Calculated properties

[PBEsol] A15 triniobium tin: heat of formation = -0.23 eV/atom [measured: NbSn0.3333 (alloy, Pm-3n): formation enthalpy = -21.59 kJ/mol (298 K, Knudsen effusion mass spectrometry at high temperature)]
[HLE17] Mg2GeO4 (Fd-3m): CBM effective mass = 0.38 m_e